Relaxed structures from a DFT study of Br on O's site in LiTaO3 (R3c)

They can include metastable forms and reference structures, such as a clean host or a free molecule. Learned potentials proposed many of the starting structures, and made any amorphous part.

A periodic cell (BrLi38O113Ta38, charge +3), relaxed in r2SCAN with forces of up to 0.14 eV/Å left:
190
Lattice="7.706 10.3812 4.6005 12.8434 -1.483 -4.6005 -5.1374 11.8642 -4.6005" pbc="T T T"
O 6.208 10.343 -7.697
O 8.574 8.742 -7.61
O 8.635 11.547 -7.551
Li 5.104 8.844 -6.854
Li 10.472 8.82 -6.846
Ta 7.885 10.024 -6.476
Ta 10.266 5.934 -6.176
Ta 2.531 10.361 -6.211
Ta 10.237 14.802 -6.156
Br 6.447 12.047 -5.585
O 6.731 9.077 -5.273
O 9.266 4.61 -5.207
O 6.806 5.695 -5.183
O 11.901 5.703 -5.19
O 4.535 7.451 -5.213
O 9.622 7.465 -5.226
O 1.537 9.053 -5.227
O 11.835 9.056 -5.211
O 4.16 10.068 -5.239
O -0.923 10.197 -5.181
O 9.323 10.173 -5.244
O 1.974 11.908 -5.194
O 12.186 11.896 -5.176
O 9.202 13.513 -5.173
O 4.102 13.562 -5.182
O 11.898 14.578 -5.213
O 9.618 16.343 -5.197
O 11.837 17.923 -5.225
O 12.185 2.954 -5.146
O 6.737 14.777 -5.027
Li 10.243 3.025 -4.67
Li 12.845 7.422 -4.553
Li 10.204 11.862 -4.574
Li 12.761 16.242 -4.559
Li 2.597 7.441 -4.542
Li 7.715 7.386 -4.502
Li 0.013 11.843 -4.544
Li 7.699 16.468 -4.546
Li 4.513 11.684 -4.376
Ta 10.219 -0.26 -4.035
Ta 15.381 17.61 -3.994
Ta 12.847 4.463 -3.879
Ta 5.152 8.883 -3.888
Ta 10.262 8.903 -3.865
Ta -2.503 13.295 -3.887
Ta 12.845 13.325 -3.85
Ta 2.492 13.388 -3.867
Ta 10.274 17.772 -3.863
Ta 7.744 4.427 -3.844
Ta 0.03 8.927 -3.842
Ta 7.781 13.59 -3.738
Li 13.03 1.442 -3.27
O 5.761 10.516 -3.03
O 16.431 16.396 -2.956
O 8.707 -0.219 -2.868
O 5.795 1.525 -2.905
O 3.566 3.119 -2.909
O 8.797 3.086 -2.913
O 13.878 3.13 -2.946
O 11.214 4.129 -2.883
O 6.081 4.226 -2.898
O 3.237 5.975 -2.889
O 8.375 5.958 -2.885
O 13.464 5.974 -2.905
O 1.028 7.594 -2.904
O 6.17 7.584 -2.929
O 11.273 7.585 -2.922
O -1.619 8.667 -2.89
O 3.532 8.686 -2.897
O 8.621 8.684 -2.914
O 13.781 8.681 -2.905
O 10.884 10.449 -2.928
O 16.086 10.412 -2.882
O 0.674 10.452 -2.894
O -1.545 11.983 -2.904
O 13.873 12.03 -2.879
O 3.521 12.08 -2.868
O 8.672 12.07 -2.945
O 16.367 13.121 -2.872
O 0.876 13.173 -2.895
O 11.202 13.154 -2.886
O -1.966 14.829 -2.878
O 3.24 14.887 -2.909
O 13.5 14.871 -2.912
O 1.016 16.444 -2.937
O 6.172 16.515 -2.885
O 11.31 16.482 -2.906
O 3.501 17.594 -2.885
O 8.632 17.618 -2.888
O 13.816 17.581 -2.901
O 10.91 19.33 -2.946
O 6.13 13.214 -2.827
O 8.504 14.979 -2.796
O 11.229 1.182 -2.462
Li 7.774 1.466 -2.271
Li 5.167 5.946 -2.277
Li 15.385 5.916 -2.25
Li 0.022 5.971 -2.27
Li 7.697 10.406 -2.301
Li 12.837 10.383 -2.275
Li 10.295 5.979 -2.249
Li 2.591 10.389 -2.212
Li -0.048 14.847 -2.21
Li 15.426 14.781 -2.223
Li 5.173 14.869 -2.235
Li 10.383 14.86 -2.18
Li 7.722 19.308 -2.248
Ta 0.011 2.983 -1.62
Ta 5.135 2.954 -1.61
Ta 2.581 7.415 -1.561
Ta 12.832 7.429 -1.573
Ta 5.148 11.904 -1.571
Ta 10.253 11.884 -1.581
Ta 2.586 16.235 -1.599
Ta 12.889 16.299 -1.564
Ta 5.149 20.745 -1.558
Ta 10.249 3.081 -1.455
Ta 7.712 7.412 -1.55
Ta 15.441 11.84 -1.539
Ta 0.017 11.87 -1.528
Ta 7.712 16.401 -1.492
O 4.132 19.376 -0.68
O 1.92 0.034 -0.633
O 4.127 1.625 -0.62
O 6.758 2.778 -0.595
O 4.465 4.473 -0.612
O 9.564 4.547 -0.566
O 1.546 6.095 -0.62
O 6.687 6.085 -0.629
O 11.793 6.106 -0.634
O 4.218 7.197 -0.593
O 9.345 7.232 -0.575
O 14.471 7.169 -0.62
O 7.043 8.942 -0.609
O 17.271 8.858 -0.647
O 1.941 8.954 -0.611
O 12.195 8.96 -0.621
O 14.419 10.53 -0.602
O 4.145 10.559 -0.622
O 9.253 10.556 -0.627
O 19.533 10.577 -0.568
O 6.775 11.645 -0.606
O 1.657 11.666 -0.579
O 11.903 11.661 -0.613
O 4.503 13.41 -0.597
O 9.625 13.414 -0.603
O 14.804 13.372 -0.581
O 1.567 14.966 -0.606
O 6.72 15.027 -0.599
O 11.838 14.999 -0.611
O 4.213 16.103 -0.599
O 1.856 17.781 -0.64
O 7.031 17.894 -0.575
O 1.665 20.501 -0.641
O 1.577 2.744 -0.526
O 17.092 11.637 -0.516
O 9.355 16.167 -0.536
Li 15.302 8.822 0
Li 5.123 8.894 -0.031
Li 10.271 8.929 0.034
Li 7.695 13.35 0.009
Li 12.858 13.352 0.002
Li 2.535 4.443 0.05
Li 7.664 4.497 0.061
Li 2.587 13.343 0.081
Li 5.156 17.795 0.055
Ta 5.103 5.857 0.699
Ta 2.589 10.371 0.737
Ta 7.709 10.364 0.719
Ta 12.82 10.398 0.714
Ta 5.146 14.848 0.741
Ta 10.288 14.849 0.736
Ta 10.288 5.98 0.781
O 3.495 5.695 1.712
O 5.813 7.412 1.67
O 10.975 7.486 1.697
O 3.594 9.027 1.666
O 8.731 9.056 1.669
O 13.851 9.065 1.666
O 6.077 10.156 1.721
O 11.201 10.169 1.69
O 8.348 11.893 1.712
O 6.153 13.495 1.671
O 8.636 14.635 1.72
O 5.811 16.352 1.712
Li 5.164 11.854 2.183
Li 7.761 7.408 2.252
Li 10.273 11.831 2.305
Ta 5.178 8.748 2.938
Li 7.696 10.374 4.359

A periodic cell (BrLi38O113Ta38, charge +5), relaxed in r2SCAN with forces of up to 0.11 eV/Å left:
190
Lattice="7.706 10.3812 4.6005 12.8434 -1.483 -4.6005 -5.1374 11.8642 -4.6005" pbc="T T T"
O 8.552 8.776 -7.583
O 6.206 10.588 -7.422
O 8.643 11.649 -7.407
Li 5.086 8.896 -6.856
Li 10.476 8.875 -6.922
Ta 7.819 9.972 -6.419
Ta 10.388 15.01 -6.36
Br 7.741 12.968 -6.325
Ta 10.252 5.964 -6.221
Ta 2.582 10.37 -6.201
O 11.811 9.093 -5.259
O 4.236 10.16 -5.25
O 9.183 13.383 -5.253
O 11.83 17.938 -5.256
O 12.244 2.993 -5.222
O 9.294 4.61 -5.224
O 6.804 5.737 -5.232
O 11.908 5.753 -5.235
O 4.52 7.485 -5.227
O 9.615 7.481 -5.245
O 6.729 9.013 -5.24
O 1.562 9.07 -5.232
O -0.91 10.199 -5.215
O 9.271 10.224 -5.21
O 1.948 11.922 -5.243
O 12.204 11.933 -5.229
O 4.166 13.484 -5.223
O 6.857 14.417 -5.208
O 11.877 14.602 -5.247
O 9.596 16.319 -5.212
Li 10.305 2.971 -4.784
Li 7.687 16.376 -4.717
Li 2.59 7.453 -4.56
Li 12.845 7.471 -4.602
Li 0.049 11.846 -4.592
Li 12.777 16.274 -4.578
Li 7.714 7.405 -4.513
Li 10.321 11.797 -4.539
Li 4.889 11.81 -4.442
Ta 10.259 -0.074 -3.952
Ta 7.719 4.499 -3.961
Ta -2.426 13.371 -4.013
Ta 15.381 17.641 -4.036
Li 12.871 1.753 -3.905
Ta 12.839 4.555 -3.933
Ta 0.035 8.938 -3.866
Ta 5.146 8.915 -3.874
Ta 10.283 8.914 -3.904
Ta 2.549 13.342 -3.914
Ta 12.839 13.348 -3.877
Ta 10.258 17.806 -3.894
Ta 7.758 13.516 -3.567
O 13.922 3.208 -3.016
O 5.801 10.513 -3.009
O 10.902 10.46 -2.952
O 11.166 13.147 -2.956
O 3.228 14.877 -2.952
O 6.224 16.443 -2.969
O 16.423 16.419 -2.975
O 8.65 -0.216 -2.935
O 10.973 1.482 -2.901
O 5.781 1.552 -2.931
O 8.703 3.105 -2.929
O 3.583 3.157 -2.921
O 11.261 4.201 -2.88
O 6.081 4.276 -2.936
O 3.241 6.001 -2.923
O 8.372 5.973 -2.929
O 13.496 6.036 -2.944
O 1.036 7.611 -2.933
O 6.165 7.6 -2.928
O 11.278 7.607 -2.939
O -1.626 8.681 -2.926
O 3.513 8.727 -2.923
O 8.633 8.69 -2.929
O 13.767 8.722 -2.924
O 16.065 10.445 -2.926
O 0.657 10.467 -2.922
O 3.582 12.044 -2.931
O 8.658 12.011 -2.936
O 13.849 12.044 -2.914
O -1.555 12.051 -2.937
O 16.353 13.145 -2.923
O 0.92 13.164 -2.937
O 6.068 13.217 -2.878
O -1.967 14.883 -2.915
O 13.482 14.899 -2.949
O 1.001 16.466 -2.947
O 11.311 16.502 -2.942
O 3.519 17.561 -2.948
O 8.64 17.617 -2.901
O 13.812 17.623 -2.929
O 10.92 19.333 -2.949
O 8.533 14.946 -2.793
Li 5.151 5.999 -2.352
Li 7.673 1.424 -2.313
Li 10.314 5.945 -2.255
Li 0.03 5.984 -2.306
Li 15.396 6.059 -2.295
Li 2.567 10.401 -2.266
Li 7.696 10.383 -2.305
Li 12.846 10.403 -2.283
Li 15.397 14.792 -2.336
Li 7.726 19.324 -2.266
Li -0.013 14.825 -2.246
Li 5.138 14.879 -2.245
Li 10.418 14.856 -2.222
Ta 5.201 3.041 -1.652
Ta 10.153 2.967 -1.68
Ta 2.575 16.241 -1.652
Ta 17.999 7.349 -1.623
Ta 2.591 7.448 -1.586
Ta 7.764 7.437 -1.61
Ta 12.837 7.457 -1.588
Ta 0.018 11.902 -1.583
Ta 5.11 11.858 -1.551
Ta 10.313 11.868 -1.564
Ta 15.422 11.86 -1.584
Ta 12.857 16.36 -1.617
Ta 5.166 20.765 -1.585
Ta 7.717 16.425 -1.513
O 1.565 6.132 -0.66
O 6.741 6.076 -0.651
O 11.837 6.113 -0.652
O 11.851 15.018 -0.652
O 1.876 17.8 -0.674
O 4.134 19.413 -0.681
O 1.92 0.046 -0.593
O 4.163 1.667 -0.642
O 1.557 2.754 -0.559
O 6.808 2.777 -0.644
O 4.488 4.499 -0.616
O 9.703 4.459 -0.617
O 4.247 7.218 -0.641
O 9.366 7.186 -0.613
O 14.491 7.2 -0.642
O 7.068 8.939 -0.626
O 17.389 8.911 -0.604
O 1.942 8.971 -0.622
O 12.201 8.979 -0.627
O 4.149 10.531 -0.624
O 9.287 10.547 -0.643
O 14.418 10.55 -0.625
O 19.577 10.623 -0.602
O 17.072 11.648 -0.597
O 1.659 11.675 -0.624
O 6.787 11.663 -0.638
O 11.939 11.681 -0.626
O 4.493 13.405 -0.634
O 9.65 13.413 -0.634
O 14.788 13.402 -0.627
O 1.556 14.994 -0.636
O 6.72 15.029 -0.639
O 4.217 16.111 -0.647
O 9.358 16.175 -0.574
O 7.025 17.904 -0.603
O 1.665 20.545 -0.624
Li 2.528 4.475 -0.163
Li 7.713 13.375 -0.079
Li 7.773 4.45 0.011
Li 5.127 8.897 0.002
Li 10.285 8.911 0.034
Li 15.402 8.882 0.015
Li 2.576 13.359 0.045
Li 12.866 13.355 -0.034
Li 5.145 17.822 0.02
Ta 5.238 5.941 0.62
Ta 10.323 5.93 0.733
Ta 2.558 10.4 0.721
Ta 7.706 10.36 0.671
Ta 12.863 10.384 0.72
Ta 5.125 14.878 0.687
Ta 10.324 14.873 0.69
O 5.824 7.465 1.648
O 6.127 13.49 1.628
O 8.643 14.661 1.65
O 3.539 5.833 1.676
O 10.94 7.461 1.685
O 3.604 9.092 1.672
O 8.726 9.084 1.678
O 13.862 9.07 1.672
O 6.108 10.188 1.711
O 11.213 10.175 1.679
O 8.389 11.905 1.657
O 5.799 16.355 1.686
Li 7.781 7.407 2.204
Li 10.317 11.868 2.172
Li 5.12 11.853 2.256
Ta 7.699 13.369 2.817
Li 7.694 10.408 3.975

A periodic cell (BrLi16O47Ta16, charge +5), relaxed in HSE06 with forces of up to 0.26 eV/Å left:
80
Lattice="5.1374 -8.8982 0 -5.1374 -8.8982 0 -5.1374 -2.9661 -9.201" pbc="T T T"
Li -5.114 -11.894 -9.183
Ta -5.164 -6.048 -8.582
Ta -5.144 -14.799 -8.458
Ta -7.651 -10.355 -8.532
Ta -2.611 -10.349 -8.508
O -4.251 -4.496 -7.627
O -4.243 -19.401 -7.472
O -4.076 -16.059 -7.486
O -1.616 -11.769 -7.489
O -6.776 -11.673 -7.481
O -4.232 -10.615 -7.513
O -7.068 -8.825 -7.501
O -4.11 -7.261 -7.54
O -6.722 -15.111 -7.441
O -1.541 -14.958 -7.437
O -4.589 -13.302 -7.44
O -1.929 -8.929 -7.442
Li -5.127 -17.644 -7.104
Li -7.498 -13.445 -6.912
Li -2.708 -13.368 -6.942
Li -5.123 -8.913 -6.913
Ta 0.09 -12.025 -6.781
Ta -2.515 -16.337 -6.209
Ta -5.187 -11.777 -6.181
Ta -2.647 -7.445 -6.183
Li -5.185 -14.774 -5.521
O -3.183 -14.728 -5.25
O -3.624 -17.567 -5.206
O -6.262 -13.127 -5.249
O -3.592 -12.089 -5.175
O -5.83 -10.284 -5.203
O -3.61 -8.743 -5.197
O -0.933 -7.673 -5.223
O -6.07 -7.562 -5.166
O -3.193 -5.881 -5.207
O -0.892 -12.913 -5.12
O 1.341 -11.882 -5.105
Li -2.566 -19.202 -4.551
Li 0.021 -14.804 -4.503
Li -2.887 -10.396 -4.428
Br -0.149 -11.564 -4.064
Ta -2.782 -13.431 -3.867
Ta -5.184 -8.858 -3.902
Ta 0.063 -8.556 -3.807
Ta -2.46 -4.576 -3.807
O -2.006 -11.749 -3.052
O 0.988 -10.13 -3.009
O -1.55 -9.119 -2.956
O -1.641 -18.017 -2.866
O -1.579 -14.557 -2.915
O 0.995 -13.656 -2.874
O -4.144 -10.129 -2.875
O -2.003 -2.942 -2.919
O -4.282 -13.476 -2.797
O -4.558 -7.405 -2.826
O 0.799 -7.25 -2.792
O -1.54 -5.857 -2.846
Li -5.159 -11.751 -2.395
Li -2.623 -7.467 -2.32
Li -2.447 -16.297 -2.238
Li 0.177 -12.074 -1.836
Ta -0.015 -14.827 -1.561
Ta -2.553 -10.365 -1.571
Ta 2.591 -10.382 -1.554
Ta 0.003 -5.907 -1.506
Li -5.119 -8.869 -0.984
O -3.572 -11.7 -0.669
O -1.064 -16.146 -0.633
O -0.617 -13.293 -0.583
O 1.554 -11.679 -0.599
O -0.921 -10.622 -0.619
O 1.923 -8.864 -0.604
O -3.166 -8.822 -0.644
O -0.976 -7.245 -0.558
O -3.537 -6.154 -0.552
O -0.741 -4.419 -0.566
O -0.918 -1.698 -0.62
O 1.619 -6.089 -0.517
Li -2.523 -13.304 -0.002
Li 2.451 -13.349 -0.003

A periodic cell (BrLi16O47Ta16, charge +4, net moment 1 μB), relaxed in HSE06 with forces of up to 0.10 eV/Å left:
80
Lattice="5.1374 -8.8982 0 -5.1374 -8.8982 0 -5.1374 -2.9661 -9.201" pbc="T T T"
Li -2.632 -16.303 -9.155
Li -5.251 -11.953 -9.193
Ta -2.717 -10.468 -8.704
Ta -5.121 -14.835 -8.501
Ta -7.665 -10.365 -8.505
Ta -5.131 -6.068 -8.525
O -4.034 -16.104 -7.564
O -1.527 -11.875 -7.627
O -4.182 -19.568 -7.494
O -6.733 -15.222 -7.483
O -4.564 -13.308 -7.526
O -6.678 -11.699 -7.539
O -7.07 -8.881 -7.463
O -4.052 -7.307 -7.531
O -4.236 -4.573 -7.546
O -1.552 -15.048 -7.449
O -4.123 -10.599 -7.443
Li -4.838 -17.759 -7.161
O -1.673 -9.198 -7.12
Li -7.432 -13.45 -7.013
Li -2.641 -13.41 -6.846
Li -5.093 -8.921 -6.816
Ta 0.295 -12.184 -6.392
Ta -2.565 -16.316 -6.18
Ta -5.194 -11.859 -6.19
Ta -2.621 -7.314 -6.056
Br -1.478 -10.326 -5.753
O -3.698 -17.62 -5.267
O -3.163 -14.786 -5.203
O -6.212 -13.193 -5.247
O -0.944 -13.063 -5.232
O -3.583 -12.205 -5.219
O -5.71 -10.341 -5.162
O -3.622 -8.669 -5.169
O -6.102 -7.618 -5.159
O -3.27 -5.839 -5.155
O -3.471 -3.124 -5.155
O -0.987 -7.585 -5.066
Li -5.119 -14.729 -4.711
Li -2.612 -19.219 -4.64
Li -0.052 -14.795 -4.496
Li -3.322 -10.58 -4.373
Ta -2.563 -13.345 -3.884
Ta -5.206 -8.809 -3.833
Ta -2.543 -4.428 -3.836
Ta 0.087 -8.706 -3.745
O -1.988 -11.721 -3.027
O 1.014 -10.188 -2.969
O -1.676 -17.967 -2.853
O -1.502 -14.605 -2.931
O -4.166 -13.558 -2.861
O 0.979 -13.525 -2.859
O -1.543 -9.079 -2.853
O -4.51 -7.33 -2.868
O -1.522 -5.754 -2.891
O -1.867 -2.912 -2.878
O -4.19 -10.127 -2.839
O 0.791 -7.313 -2.801
Li -2.428 -16.232 -2.386
Li -0.026 -11.809 -2.351
Li -5.056 -11.821 -2.292
Li -2.577 -7.436 -2.304
Ta 0.023 -14.781 -1.557
Ta 2.601 -10.463 -1.618
Ta -2.568 -10.358 -1.596
Ta -0.024 -5.886 -1.581
O -3.616 -11.689 -0.672
O -1.052 -16.101 -0.605
O -0.663 -13.306 -0.592
O 1.544 -11.687 -0.638
O -0.973 -10.648 -0.59
O 1.851 -8.88 -0.602
O -3.163 -8.816 -0.639
O -0.963 -7.22 -0.594
O -0.687 -4.403 -0.594
O -3.513 -6.13 -0.544
O 1.648 -6.069 -0.507
O -0.97 -1.679 -0.529
Li -5.103 -8.858 -0.333
Li -2.555 -13.204 -0.071

A periodic cell (BrLi16O47Ta16, charge +3), relaxed in HSE06 with forces of up to 0.24 eV/Å left:
80
Lattice="5.1374 -8.8982 0 -5.1374 -8.8982 0 -5.1374 -2.9661 -9.201" pbc="T T T"
Li -2.614 -16.302 -9.167
Ta -2.602 -10.619 -8.598
Ta -5.122 -14.83 -8.508
Ta -7.681 -10.369 -8.499
Ta -5.118 -6.071 -8.537
O -1.464 -11.864 -7.695
O -4.03 -16.106 -7.578
O -6.67 -11.701 -7.556
O -4.245 -4.568 -7.578
O -4.176 -19.562 -7.494
O -6.729 -15.222 -7.49
O -1.549 -15.051 -7.47
O -4.55 -13.313 -7.534
O -7.069 -8.885 -7.464
O -4.038 -7.309 -7.539
O -4.111 -10.614 -7.439
Li -4.827 -17.765 -7.136
Li -7.475 -13.43 -6.982
O -1.627 -9.235 -6.979
Li -2.601 -13.377 -6.874
Li -5.075 -8.926 -6.845
Ta 0.193 -12.199 -6.433
Ta -2.566 -16.302 -6.183
Ta -5.195 -11.858 -6.204
Ta -2.604 -7.32 -6.054
Br -1.335 -10.244 -5.518
O -3.695 -17.597 -5.273
O -6.231 -13.183 -5.27
O -0.985 -13.153 -5.274
O -3.183 -14.791 -5.199
O -3.587 -12.214 -5.228
O -5.708 -10.339 -5.172
O -3.626 -8.663 -5.17
O -6.1 -7.612 -5.165
O -3.277 -5.851 -5.163
O -3.549 -3.157 -5.186
O -0.983 -7.495 -5.029
Li 2.468 -10.355 -4.669
Li -5.13 -14.689 -4.643
Li -0.053 -14.794 -4.502
Li -3.344 -10.567 -4.436
Ta -2.564 -13.347 -3.889
Ta -5.213 -8.801 -3.836
Ta -2.546 -4.444 -3.845
Ta 0.081 -8.674 -3.743
O -1.956 -11.705 -3.062
O 1.004 -10.172 -2.988
O -1.506 -14.606 -2.927
O 0.965 -13.529 -2.867
O -4.176 -10.13 -2.866
O -4.505 -7.331 -2.87
O -1.504 -5.706 -2.884
O -1.893 -2.889 -2.939
O -1.674 -17.948 -2.848
O -4.147 -13.545 -2.846
O -1.525 -9.027 -2.796
O 0.82 -7.288 -2.802
Li -0.016 -11.806 -2.364
Li -2.434 -16.221 -2.282
Li -5.08 -11.819 -2.29
Li -2.55 -7.38 -2.28
Ta 0.024 -14.779 -1.563
Ta 2.599 -10.464 -1.639
Ta -2.571 -10.348 -1.601
Ta 0.068 -5.914 -1.518
O -3.592 -11.704 -0.687
O 1.539 -11.694 -0.66
O -1.044 -16.086 -0.598
O -0.662 -13.303 -0.599
O -0.971 -10.642 -0.596
O 1.867 -8.908 -0.605
O -3.186 -8.833 -0.628
O -0.975 -7.22 -0.6
O -3.505 -6.13 -0.557
O -0.668 -4.421 -0.585
O -0.951 -1.745 -0.612
O 1.665 -6.122 -0.468
Li -5.148 -8.888 -0.246
Li -2.556 -13.257 -0.061
Li -0.096 -8.961 -0.011

A periodic cell (BrLi16O47Ta16, charge +2, net moment 1 μB), relaxed in HSE06 with forces of up to 0.18 eV/Å left:
80
Lattice="5.1374 -8.8982 0 -5.1374 -8.8982 0 -5.1374 -2.9661 -9.201" pbc="T T T"
Li -2.62 -16.311 -9.164
Li -5.172 -11.898 -9.196
Ta -5.13 -14.825 -8.495
Ta -2.569 -10.531 -8.531
Ta -7.688 -10.382 -8.489
Ta -5.137 -6.065 -8.535
O -1.476 -11.837 -7.675
O -4.066 -16.125 -7.557
O -4.282 -4.55 -7.592
O -4.175 -19.564 -7.502
O -6.746 -15.144 -7.501
O -1.577 -15.052 -7.486
O -4.525 -13.313 -7.524
O -6.674 -11.706 -7.539
O -4.141 -10.628 -7.468
O -7.074 -8.88 -7.474
O -4.072 -7.289 -7.537
O -1.787 -8.995 -7.346
Li -4.955 -17.784 -7.151
Li -7.513 -13.431 -6.925
Li -2.595 -13.374 -6.876
Li -5.087 -8.92 -6.85
Ta 0.175 -12.197 -6.407
Ta -2.582 -16.317 -6.177
Ta -5.18 -11.864 -6.196
Ta -2.569 -7.373 -6.094
Br -1.18 -10.279 -5.403
O -0.981 -13.205 -5.275
O -3.653 -17.601 -5.228
O -3.194 -14.794 -5.205
O -6.205 -13.18 -5.247
O -3.562 -12.188 -5.22
O -5.715 -10.339 -5.185
O -3.623 -8.672 -5.186
O -6.095 -7.616 -5.18
O -3.238 -5.863 -5.197
O -3.533 -3.171 -5.199
O -0.962 -7.497 -5.057
Li -5.129 -14.703 -4.628
Li 2.494 -10.374 -4.623
Li -0.016 -14.822 -4.52
Li -3.245 -10.528 -4.458
Ta -2.564 -13.36 -3.881
Ta -5.2 -8.812 -3.851
Ta -2.551 -4.456 -3.848
Ta 0.075 -8.694 -3.733
O -1.961 -11.77 -2.975
O 1 -10.169 -2.952
O -1.661 -17.971 -2.872
O -1.522 -14.63 -2.92
O -4.169 -13.544 -2.868
O 0.95 -13.541 -2.887
O -4.148 -10.139 -2.89
O -4.496 -7.333 -2.895
O -1.517 -5.724 -2.886
O -1.924 -2.894 -2.935
O -1.53 -9.018 -2.775
O 0.808 -7.279 -2.811
Li -5.103 -11.813 -2.312
Li -0.004 -11.824 -2.341
Li -2.559 -7.383 -2.271
Li -2.448 -16.262 -2.23
Ta 0.016 -14.794 -1.566
Ta -2.566 -10.365 -1.585
Ta 2.584 -10.427 -1.603
Ta 0.059 -5.916 -1.524
O -3.59 -11.706 -0.674
O -1.028 -16.117 -0.638
O -0.647 -13.305 -0.599
O 1.549 -11.694 -0.641
O -0.953 -10.626 -0.592
O 1.91 -8.868 -0.616
O -3.192 -8.842 -0.618
O -0.973 -7.219 -0.595
O -3.505 -6.143 -0.57
O -0.676 -4.412 -0.601
O -0.941 -1.73 -0.618
O 1.658 -6.114 -0.496
Li -5.154 -8.892 -0.216
Li -2.551 -13.279 -0.011

A periodic cell (BrLi16O47Ta16, charge +1), relaxed in HSE06 with forces of up to 0.17 eV/Å left:
80
Lattice="5.1374 -8.8982 0 -5.1374 -8.8982 0 -5.1374 -2.9661 -9.201" pbc="T T T"
Li -2.624 -16.314 -9.156
Li -5.128 -11.867 -9.183
Li -2.532 -7.427 -9.13
Ta -5.134 -14.822 -8.488
Ta -7.699 -10.392 -8.489
Ta -2.531 -10.406 -8.469
Ta -5.152 -6.062 -8.543
O -1.479 -11.782 -7.639
O -4.305 -4.534 -7.619
O -4.175 -19.566 -7.508
O -4.104 -16.147 -7.54
O -6.745 -15.08 -7.502
O -1.61 -15.05 -7.508
O -4.504 -13.31 -7.525
O -6.67 -11.701 -7.539
O -4.152 -10.614 -7.483
O -7.082 -8.876 -7.489
O -1.924 -8.842 -7.539
O -4.123 -7.268 -7.522
Li -5.063 -17.809 -7.08
Li -7.535 -13.419 -6.876
Li -2.588 -13.363 -6.893
Li -5.108 -8.91 -6.844
Ta 0.15 -12.204 -6.391
Ta -2.594 -16.325 -6.179
Ta -5.157 -11.861 -6.203
Ta -2.541 -7.42 -6.141
O -0.975 -13.267 -5.29
Br -1.076 -10.34 -5.271
O -3.62 -17.606 -5.194
O -3.208 -14.803 -5.21
O -6.177 -13.168 -5.242
O -3.538 -12.172 -5.227
O -5.721 -10.343 -5.195
O -3.612 -8.683 -5.204
O -6.093 -7.626 -5.199
O -3.206 -5.876 -5.229
O -3.511 -3.19 -5.232
O -0.945 -7.529 -5.096
Li -5.135 -14.727 -4.614
Li 2.519 -10.394 -4.59
Li -3.171 -10.506 -4.454
Li -5.121 -5.956 -4.546
Ta -2.563 -13.369 -3.884
Ta -5.187 -8.826 -3.864
Ta -2.551 -4.459 -3.868
Ta 0.072 -8.716 -3.718
O -1.644 -17.98 -2.886
O -1.537 -14.648 -2.921
O -4.188 -13.54 -2.899
O 0.942 -13.545 -2.914
O -1.975 -11.814 -2.927
O 1.011 -10.156 -2.907
O -4.134 -10.146 -2.902
O -4.491 -7.336 -2.915
O -1.532 -5.746 -2.909
O -1.946 -2.902 -2.937
O -1.531 -9.015 -2.758
O 0.798 -7.258 -2.844
Li -5.123 -11.81 -2.326
Li 0.005 -11.827 -2.323
Li -2.567 -7.393 -2.255
Li -2.471 -16.278 -2.182
Ta 0.015 -14.795 -1.579
Ta -2.565 -10.387 -1.57
Ta 2.579 -10.387 -1.564
Ta 0.037 -5.912 -1.546
O -3.583 -11.722 -0.661
O -1.01 -16.115 -0.644
O -0.626 -13.294 -0.616
O 1.563 -11.689 -0.623
O -0.94 -10.613 -0.596
O -3.199 -8.855 -0.613
O 1.945 -8.844 -0.618
O -0.982 -7.218 -0.606
O -3.501 -6.147 -0.59
O 1.635 -6.127 -0.558
O -0.694 -4.402 -0.626
O -0.924 -1.714 -0.62
Li -5.158 -8.882 -0.151

A periodic cell (BrLi16O47Ta16, net moment 1 μB), relaxed in HSE06 with forces of up to 0.20 eV/Å left:
80
Lattice="5.1374 -8.8982 0 -5.1374 -8.8982 0 -5.1374 -2.9661 -9.201" pbc="T T T"
Li -2.568 -16.294 -9.123
Li -2.579 -7.411 -9.136
Ta -5.139 -14.832 -8.478
Ta -7.702 -10.404 -8.492
Ta -2.555 -10.394 -8.487
Ta -5.13 -5.912 -8.458
O -1.513 -11.795 -7.656
O -4.003 -4.49 -7.702
O -4.201 -19.613 -7.588
O -4.141 -16.168 -7.528
O -6.738 -15.079 -7.482
O -1.685 -15.105 -7.502
O -4.503 -13.312 -7.52
O -6.647 -11.691 -7.54
O -4.157 -10.6 -7.477
O -7.105 -8.904 -7.47
O -1.936 -8.841 -7.538
O -4.145 -7.219 -7.472
Li -5.068 -17.855 -7.104
Li -2.604 -13.394 -6.895
Li -5.127 -8.882 -6.865
Li -7.472 -13.386 -6.829
Ta 0.094 -12.322 -6.507
Ta -2.596 -16.308 -6.189
Ta -5.144 -11.856 -6.193
Ta -2.552 -7.429 -6.141
O -0.993 -13.34 -5.284
Br -0.984 -10.41 -5.294
O -3.521 -3.278 -5.263
O -3.616 -17.62 -5.187
O -3.251 -14.811 -5.191
O -6.156 -13.165 -5.231
O -3.52 -12.152 -5.23
O -5.741 -10.346 -5.191
O -3.609 -8.705 -5.202
O -6.098 -7.634 -5.195
O -3.2 -5.911 -5.184
O -0.949 -7.545 -5.094
Li -5.156 -14.728 -4.554
Li 2.451 -10.429 -4.648
Li -3.101 -10.475 -4.468
Li -5.126 -5.981 -4.534
Ta -2.554 -13.378 -3.892
Ta -5.195 -8.841 -3.866
Ta -2.587 -4.423 -3.892
Ta 0.084 -8.704 -3.736
O -1.636 -17.964 -2.864
O -1.549 -14.653 -2.904
O -4.186 -13.532 -2.902
O 0.928 -13.533 -2.901
O -1.96 -11.823 -2.932
O -4.133 -10.157 -2.916
O 1.019 -10.153 -2.897
O -4.502 -7.338 -2.914
O -1.535 -5.714 -2.901
O -1.953 -2.885 -2.935
O -1.53 -9.035 -2.795
O 0.769 -7.25 -2.832
Li -5.111 -11.819 -2.257
Li -0.007 -11.815 -2.328
Li -2.548 -7.402 -2.271
Li -2.504 -16.262 -2.179
Ta 0.021 -14.787 -1.575
Ta -2.56 -10.397 -1.58
Ta 2.57 -10.383 -1.567
Ta -0.001 -5.848 -1.531
O -3.581 -11.714 -0.685
O -3.176 -8.827 -0.677
O -1.013 -16.106 -0.638
O -0.637 -13.288 -0.612
O 1.578 -11.686 -0.605
O -0.933 -10.614 -0.597
O 1.921 -8.834 -0.627
O -0.988 -7.199 -0.608
O -3.506 -6.127 -0.585
O 1.625 -6.118 -0.556
O -0.649 -4.351 -0.58
O -0.92 -1.67 -0.605
Li -5.119 -8.827 -0.217
Li -0.008 -8.895 -0.002
